Computed values

LuCuNBr [No. 156] / DFT-PBEsol / computed E_gap: 1.63 eV
zinc pyroarsenate [No. 12], +2% biaxial strain in the (010) plane / HSE06@PBE / computed E_gap: 3.95 eV
TaMoS4, two-dimensional crystal / PBE+SOC / computed E_gap: 0.00 eV
HfZr4C2N3 [No. 166], +3.6% uniaxial strain along [0001] / DFT-PBE / computed E_gap: 0.00 eV
LaTi3Si4 [Pm], -3.6% biaxial strain in the (010) plane / DFT (LDA) / computed E_gap: 0.00 eV
Ruddlesden-Popper Sr2ZrO4, -4.5% biaxial strain in the (001) plane / HSE06@PBE / computed E_gap: 5.64 eV
SnTeO4 [Cmmm] / AM05 / computed E_gap: 0.56 eV
ordered In0.5Al0.5YN2 [No. 156], P3m1 order with 10% unlike pairs / DFT-PBEsol / computed E_gap: 1.02 eV
ordered Zr0.5Ti0.5S2 [No. 115] / HSE06+D3(BJ) / computed E_gap: 1.06 eV
zirconium(IV) selenide, two-dimensional crystal, on the lattice of SnSe2 / DFT-r2SCAN / computed E_gap: 1.04 eV
FePt3Pd2 [No. 47], on the lattice of FePt3Ni2 / DFT-PBE / computed E_gap: 0.00 eV
CuNiCl4 [No. 65] / DFT-PBEsol / computed E_gap: 0.00 eV
Sc2Ge2Te5 [No. 164], -3% biaxial strain in the (0001) plane, other dimensions held / r2SCAN+rVV10 / computed E_gap: 0.35 eV
TaNb3C4 [Pmmm], +3% uniaxial strain along [001] / TPSS / computed E_gap: 0.00 eV
ZnHgAsBr [No. 156] / DFT-HSE06 (remark: doubtful: the step to a band edge, which was taken from another method's bands, may not hold here) / computed E_gap: 0.00 eV
In3ScO6 [No. 146], -2% biaxial strain in the (0001) plane / DFT-PBE / computed E_gap: 2.10 eV
arsenous iodide [No. 148] / GLLB-SC / computed E_gap: 3.32 eV; vs measured: band gap = 2.54 eV (single crystal, linear extrapolation to 0 K)
ordered Ga0.5Al0.5Sb [No. 26], +1.8% shear strain between [100] and [010] / HSE06@PBE / computed E_gap: 0.92 eV
Sn3Si3C2Ge4 [Pmm2], -1% biaxial strain in the (100) plane / DFT (LDA) / computed E_gap: 0.00 eV
Y2CoGa8 [No. 123] / DFT (LDA) / computed E_gap: 0.00 eV
Mo2SbS2 [No. 11], -1% uniaxial strain along [001] / DFT-PBE / computed E_gap: 0.00 eV
HfGe [No. 216] / GW (G0W0 from PBE) / computed E_gap: 0.43 eV; vs measured: HfGe (Pnma): band gap = 0 eV (metallic, no gap)
ordered W0.5Mo0.5N [No. 187], P-6m2 order with 6% unlike pairs / vdW-DF-cx / computed E_gap: 0.00 eV
ordered ZnS0.5Se0.5 [No. 156] / WC / computed E_gap: 1.24 eV
10H-zinc monosulfide / HSE06@PBE / computed E_gap: 3.42 eV; vs measured: ZnS (phase not stated): band gap = 3.54 eV (bulk)
TaVN2 [No. 174], at 6 GPa / DFT-PBE / computed E_gap: 0.00 eV
Lu2CoRu5B4 [No. 65] / DFT (LDA) / computed E_gap: 0.00 eV
SnGe3Si2N8 [Pm], +3.6% biaxial strain in the (001) plane / HSE06@PBE / computed E_gap: 3.20 eV
CaCdAsI [No. 25], at 1 GPa / DFT-PBE / computed E_gap: 1.09 eV
AsSbSe2Te, two-dimensional crystal / PBE0@PBE / computed E_gap: 1.83 eV
Mg2PtPb [No. 194] / DFT-PBEsol / computed E_gap: 0.00 eV
diplatinum silicide [No. 194], at 20 GPa / AM05 / computed E_gap: 0.00 eV